First-principles data

PET-MAD-S 1.6 (machine-learned potential) run on cadmium pyrophosphate (Cd2P2O7) [C2/m, no. 12] finished: V/N = 12 Å3/atom; vs observed: Cd2P2O7 (P-1): volume = 12.12 Å³/atom (292 K, diffraction)
DFT-PBE run on Hg2PbP2 [P-4m2, no. 115] finished: V/N = 24 Å3/atom
PET-OMat-S+D3(BJ) (machine-learned potential) run on lithium hexafluoromanganate(IV) (Li2MnF6) [P4_2/mnm, no. 136] finished: V/N = 10 Å3/atom; vs observed: Li2MnF6 (P-3m1): volume = 10.44 Å³/atom (diffraction)
DFT-PBE run on TiNiGa [P-62m, no. 189] finished: V/N = 14 Å3/atom; vs observed: volume = 14.08 Å³/atom (diffraction)
MEAM (force field) run on Fe3Co [Cmmm] finished: V/N = 12 Å3/atom
MACE-MPA-0 (machine-learned potential) run on MgTi4O8 [R-3m, no. 166] finished: V/N = 12 Å3/atom
DFT-PBEsol run on ordered Sn0.75Ge0.25 [C2/c, no. 15], ε_biax = -1.2% in the (001) plane finished: V/N = 24 Å3/atom
r2SCAN+rVV10 run on AgAsSe2 [R-3m, no. 166] finished: V/N = 21 Å3/atom; vs observed: volume = 22.54 Å³/atom (diffraction)
PET-OMAD-S (machine-learned potential) run on Ga4Br7 [R-3m, no. 166] finished: V/N = 30 Å3/atom
optB86b-vdW run on Co2Ni2GeSi3 [Pm, no. 6], ε_biax = -1% in the (001) plane finished: V/N = 12 Å3/atom
SevenNet-l3i5 (machine-learned potential) run on BTO (BaTiO3) [P6_3/mmc, no. 194] finished: V/N = 14 Å3/atom; vs observed: BaTiO3 (R3m): volume = 12.83 Å³/atom (diffraction)
r2SCAN+rVV10 run on TiAg [P4/nmm, no. 129] finished: V/N = 17 Å3/atom; vs observed: TiAg (P4/mmm): volume = 17.17 Å³/atom (diffraction)
DFT-PBE run on CsCl-type CaHg [Pm-3m, no. 221] finished: V/N = 27 Å3/atom
DFT-PBE run on Ba2Fe4P3As [Amm2, no. 38] finished: V/N = 18 Å3/atom
vdW-DF2 run on BC8 silicon finished: V/N = 20 Å3/atom; vs observed: volume = 18.26 Å³/atom (diffraction)
WC run on Al3GaSe6 [R3] finished: V/N = 21 Å3/atom